First-principles data

compound; symmetry; system; method; remark; result; observed
SnHgSe2; R3m; -; DFT-LDA; -; average volume per atom 28.1 A^3/atom; -
CSi2Ge; Pmn2_1; -; r²SCAN+rVV10; -; electronic DOS in a window of about ±0.4 eV centered on the Fermi energy 0.072 states/eV per atom; -
PtNi2Ga; I-4m2; (100) surface, 7.5 Å film; HSE06 hybrid DFT; -; electronic DOS in a window of about ±0.2 eV centered on the Fermi energy 0.586 states/eV per atom; -
BeZnCuGaSe4; I-4; -; PBE0; -; average volume per atom 20.9 A^3/atom; -
MnCo2Si; P4/mmm; -; GAM; doubtful: the average over energy may be far from the value at the Fermi level itself, and can even change the other way; DOS spin polarization near E_F 39.02 %; -
(110) CaLaZnIn surface; F-43m; 10.7 Å thick; r2SCAN meta-GGA; -; "mean nearest-neighbour (NN) spacing 3.182 Å; extent of the slab's atomic coordinates along the surface normal 8.301 Å; separation of the closest pair of atoms 3.093 Å"; -
Mg2Pt9Ag; P4/mmm; Au incorporated on the Mg sublattice, site fraction 1/8; r2SCAN meta-GGA; -; "unit-cell parameter a 3.943 Å; lattice constant c 11.87 Å; mean dopant-site bond length (CN = 12) 2.804 Å; per-atom volume change ΔV/V_0 0.368 %"; -
FeNi6Ga; P4/mmm; -; DFT-LDA; -; net magnetic moment μ 0.66 Bohr magnetons per atom; -
(100) ordered In0.8Al0.2As surface; I-4; 9.5 Å thick; HSE06 hybrid DFT; -; calculated band gap E_g 1.34 eV; -
(100) YMn2Si2 surface; I4/mmm; 3.8 Å thick; HSE06 hybrid DFT; doubtful; E_vac − E_F 3.92 eV; -
PtGeTe; Pca21; neutral Pt-on-Ge antisite, 24-atom cell; r²SCAN+SOC; -; calculated HOMO-LUMO energy gap ΔE_HL 0.000 eV; -
MgIrGe; P4/nmm; -; HSE06 hybrid DFT; doubtful: it includes the strain energy of another functional's geometry; heat of formation -0.54 eV/atom; -
(100) Sc3SnO surface; P4/mbm; 9.2 Å thick; HSE06 hybrid DFT; -; electronic DOS in a window of about ±0.2 eV centered on the Fermi energy 0.680 states/eV per atom; -
Zr3Ti3NiSb2; P31m; neutral missing Ti atom, periodic cell with 27 atoms; r²SCAN+rVV10; -; electronic DOS in a window of about ±0.4 eV centered on the Fermi energy 0.885 states/eV per atom; -
LaHg2; P6/mmm; -; PET-OMAD-S (machine-learned potential); doubtful: it relaxed to a cell whose proportions differ from the given one's by over 8%; average volume per atom 25.1 A^3/atom; volume = 25.83 Å³/atom (diffraction)
Y3SeS2; P-3m1; -; LAK; -; electronic DOS in a window of about ±0.4 eV centered on the Fermi energy 0.467 states/eV per atom; -
C15 YbIr2; -; -; r²SCAN-L; -; electronic DOS in a window of about ±0.4 eV centered on the Fermi energy 0.883 states/eV per atom; -
epsilon-Au3In; -; -; r2SCAN meta-GGA; -; average volume per atom 18.4 A^3/atom; volume = 17.98 Å³/atom (diffraction)
Mg3WO6; P21/c; (010) surface, 10.6 Å film; rev-vdW-DF2; -; calculated band gap E_g 2.79 eV; -
4Hb-tantalum disulfide; -; atomically thin sheet, number of layers: 1; HSE06+D3(BJ); -; E_vac − E_F 5.11 eV; TaS2 (P-3m1): work function = 5.2 eV
SrRhPF; P4/nmm; In substituting for Rh, 1 in 8; r²SCAN+SOC; -; electronic DOS in a window of about ±0.4 eV centered on the Fermi energy 0.350 states/eV per atom; -
Ta2NbSb; P4_2/mmc; Cr incorporated on the Nb sublattice, site fraction 1/8; r2SCAN meta-GGA; -; ΔE_sub 1.32 eV; -
ordered Cs1.5Rb0.5KSb; P3m1; Ca incorporated on the K sublattice (site 1 of 2), site fraction 1/8; r2SCAN meta-GGA; -; "unit-cell parameter a 6.160 Å; lattice constant c 12.06 Å; mean dopant-site bond length (CN = 3) 3.338 Å; per-atom volume change ΔV/V_0 -0.957 %"; -
KCaCl3; Cmcm; Bi substituting for Ca, 1 in 6; DFT (PBEsol); -; ΔE_sub 5.90 eV; -
kesterite-type copper zinc germanium sulfide; -; Ru incorporated on the Ge sublattice, site fraction 1/4; HSE06 hybrid DFT; -; "calculated widest gap in the density of states around E_F 1.409 eV; calculated HOMO-LUMO energy gap ΔE_HL 1.409 eV"; undoped Cu2ZnGeS4 (I-4): band gap = 2.11 eV (10 K, optical transmission)
YPdAuAg; I-4m2; -; TM; -; electronic DOS in a window of about ±0.4 eV centered on the Fermi energy 0.446 states/eV per atom; -
La2Pd3AlSi4; P-4m2; -; HSE06 hybrid DFT; -; electronic DOS in a window of about ±0.4 eV centered on the Fermi energy 0.277 states/eV per atom; -
SrNiAl2; Cmcm; Sn substituting for Al, 1 in 16; HSE06 hybrid DFT; -; electronic DOS in a window of about ±0.4 eV centered on the Fermi energy 0.385 states/eV per atom; -
Co4Pd3Pt; Cm; -; DFT (PBEsol); -; "electronic DOS in a window of about ±0.4 eV centered on the Fermi energy 1.051 states/eV per atom; DOS spin polarization near E_F -69.55 %; maximum local spin moment 1.898 μB"; -
LaMn2BSi2; P4/mmm; N incorporated on the B sublattice, site fraction 1/4; HSE06 hybrid DFT; -; electronic DOS in a window of about ±0.4 eV centered on the Fermi energy 0.235 states/eV per atom; -
(110) CdHg2Se2Te surface; Cmc2_1; 19.8 Å thick; r2SCAN meta-GGA; -; electron affinity χ 4.80 eV; -
GeSi8C; Imm2; As incorporated on the Si sublattice (site 5 of 8), site fraction 1/40; HSE06 hybrid DFT; -; electronic DOS in a window of about ±0.4 eV centered on the Fermi energy 0.108 states/eV per atom; -